Benchmark for YTi2Ga4 (I4/mmm)

### Volume
| source | value | notes |
|---|---|---|
| experiment | 17.65 Å³/atom | diffraction |
| r2SCAN+rVV10 | 17.5 Å³/atom | calculated |
| DFT (PBEsol) | 17.15 Å³/atom | calculated |
| DFT-LDA | 16.67 Å³/atom | calculated |
| AM05 | 17.13 Å³/atom | calculated |
| PET-OMAD-S (machine-learned potential) | 17.07 Å³/atom | calculated |
| DFT (PBE) | 17.91 Å³/atom | calculated |
| vdW-DF3-opt2 | 17.38 Å³/atom | calculated |
| r2SCAN meta-GGA | 17.67 Å³/atom | calculated |

### Lattice constant c
| source | value | notes |
|---|---|---|
| experiment | 5.484 Å | diffraction |
| DFT-LDA | 5.328 Å | calculated |
| r2SCAN meta-GGA | 5.453 Å | calculated |

### Lattice constant a
| source | value | notes |
|---|---|---|
| experiment | 6.712 Å | diffraction |
| DFT-LDA | 6.619 Å | calculated |
| r2SCAN meta-GGA | 6.715 Å | calculated |